Calculated properties

graphite (C) (P6<sub>3</sub>/mmc, #194), +1.5% uniaxial strain parallel to [1-100]; DFT-LDA; volume: 8.4 Å³ per atom [measured: unstrained C (P63/mmc): volume = 8.82 Å³/atom (diffraction)]
Hf<sub>4</sub>N<sub>3</sub> (R-3m, #166), (0001) in-plane biaxial strain of -1.5%; r²SCAN; density of states within about 0.2 eV of the Fermi level: 0.332 states/eV per atom; energy relative to the unstrained cell: 10.11 meV/atom; mean in-plane stress, positive in tension: -8.066 GPa
Zr<sub>3</sub>Ti<sub>3</sub>CoSeS (P-6, #174); GGA-PBEsol; elastic constant C33: 240.6 GPa; elastic constant C44: 101.8 GPa; Poisson's ratio (Hill average): 0.269; longitudinal speed of sound in a polycrystal: 6.237 km/s; transverse speed of sound in a polycrystal: 3.507 km/s; elastic Debye temperature: 458.8 K
C<sub>16</sub>H<sub>22</sub>Br<sub>6</sub>F<sub>2</sub>N<sub>2</sub>Sn (P-1, #2); rVV10; shear modulus (Hill average): 3.48 GPa; Young's modulus (Hill average): 9.58 GPa; Poisson's ratio (Hill average): 0.375